Simulation summary

| Formula | Symmetry | System | Theory | Remark | Calculated band-gap energy [eV] | lab value |
|---|---|---|---|---|---|---|
| ordered In$_{0.5}$Al$_{0.5}$P$_{0.5}$Sb$_{0.5}$ | #156 | - | r²SCAN+D3(BJ) | - | 0.00 | - |
| (001)-oriented CsCNO surface | #62 | 11.2 Å thin film | HSE06@PBE | - | 5.68 | - |
| NaCrSSe | #160 | - | DFT (LDA) | - | 0.71 | - |
| (11$\bar{2}$0)-oriented HfTaCN surface | #160 | 9.5 Å thin film | DFT (PBEsol) | - | 0.00 | - |
| NiO | Fm-3m | (110) surface, 4.5 Å film | DFT (PBE) | not the ground state | 0.00 | bulk NiO (Fm-3m): optical gap = 3.8 eV (at an unstated temperature, by optical reflectance) |
| graphite (C) | #194 | two-dimensional structure, thickness of 2 layers | TPSS | - | 0.00 | C (P63/mmc): band gap = 0.0 eV (film, 1 layer, electrical transport in field-effect transistors) |
| alpha-GeSe | Pnma | - | HSE06@PBE | - | 1.15 | band gap = 1.08 eV (powder, optical reflectance) |
| ordered In$_{0.625}$Ga$_{0.125}$Al$_{0.25}$P$_{0.75}$Sb$_{0.25}$ | #6 | - | AM05 | - | 0.00 | - |
| (110)-oriented VNbN$_2$ surface | #36 | 11.8 Å thin film | DFT (PBE) | - | 0.00 | - |
| (11$\bar{2}$0)-oriented ordered Sn$_{0.5}$Ge$_{0.5}$ surface | #156 | 8.6 Å thick hydrogen-passivated film | PBE+D3 | - | 0.55 | - |
| (100)-oriented MgCuSe$_2$ surface | #31 | 8.0 Å thin film | DFT (LDA) | - | 0.00 | - |
| RbAu$_4$In$_2$ | #140 | - | DFT (PBEsol) | - | 0.00 | - |